With r²SCAN+rVV10, we obtain for RbKTi4W10Bi2 (space group P4mm) a V/N of 21.1 A^3/atom. With r²SCAN, we obtain for Ag8AuV7F48 (space group C2/m) a V/N of 15.0 A^3/atom. With r²SCAN+rVV10, we obtain for Li2HgSiTe4 (space group I-42m) a V/N of 30.0 A^3/atom. With r²SCAN+U, we obtain for NiGeO3 (space group R-3) a V/N of 9.6 A^3/atom. Calculations on Y3BiO3 (space group Pm-3n) with r²SCAN yield a V/N of 18.7 A^3/atom. Calculations on BaIn2Se4 (space group Pnma) with r²SCAN+rVV10 yield a V/N of 26.7 A^3/atom. Calculations on TiSn3O8 (space group Immm) with r²SCANh yield a V/N of 11.6 A^3/atom. With r²SCAN, we obtain for Y23Ir20 (space group P-3m1) a V/N of 21.1 A^3/atom. Calculations on half-Heusler HfIrAs with r²SCAN yield a V/N of 18.8 A^3/atom. With r²SCANh, we obtain for Ca4ZrN4 (space group I4/m) a V/N of 17.4 A^3/atom. With r²SCAN, we obtain for NaLuPt6Ag2B2 (space group R3m) a V/N of 16.1 A^3/atom. With r²SCAN, we obtain for Ta26Cu (space group Im-3m) (no spin) a V/N of 17.9 A^3/atom. Calculations on Y3Ni3Ir (space group R-3) with r²SCAN yield a V/N of 18.6 A^3/atom. With r²SCAN+rVV10, we obtain for InSe (space group C2/c) (no spin) a V/N of 29.4 A^3/atom. With r²SCAN, we obtain for K3Ba70(BO3)24P23 (space group P-3m1) (no spin) a V/N of 22.6 A^3/atom. Calculations on Mg5PtV12O36 (space group C2/m) (no spin) with r²SCAN yield a V/N of 11.1 A^3/atom. Calculations on MgO (space group P3m1) with r²SCAN yield a V/N of 9.6 A^3/atom. When MgO (Fm-3m) is measured, the volume is 9.28 Å³/atom (77 K, diffraction). Calculations on TmPtAs (space group P-6m2) with revTPSS yield a V/N of 19.1 A^3/atom. Calculations on Nb4Ir3B6 (space group P-6m2) (no spin) with r²SCAN yield a V/N of 11.2 A^3/atom. With r²SCAN+rVV10, we obtain for Ba6BiAl(BO3)6 (space group R-3) a V/N of 13.6 A^3/atom. With r²SCAN, we obtain for LaGdCl6 (space group R3) a V/N of 35.5 A^3/atom. With r²SCAN, we obtain for BeGaAlGeN4 (space group Pc) a V/N of 10.1 A^3/atom. Calculations on Ga(OH)2F (space group Cc) with r²SCAN yield a V/N of 8.4 A^3/atom. With r²SCAN, we obtain for BaGdFe3B3F (space group P4/nmm) a V/N of 14.1 A^3/atom. Calculations on Re7CN2 (space group P63/mmc) with r²SCAN yield a V/N of 11.8 A^3/atom. With r²SCAN, we obtain for Ni5Ga2N (space group Imm2) (no spin) a V/N of 10.8 A^3/atom. Calculations on LaY3Hf2Ta2N10 (space group Pm) with PBEsol yield a V/N of 12.9 A^3/atom. Calculations on Li2H4SeO6 (space group C2/m) with r²SCAN+D4 yield a V/N of 7.7 A^3/atom. With r²SCAN, we obtain for LiAlAs (space group P-3m1) a V/N of 19.6 A^3/atom. Calculations on MnCr2O5 (space group Cmcm) with r²SCAN+rVV10 yield a V/N of 10.4 A^3/atom. Calculations on KNb8O14 (space group P63/mmc) with r²SCAN yield a V/N of 13.1 A^3/atom. With r²SCANh, we obtain for CuVO4 (space group C2/c) a V/N of 12.4 A^3/atom.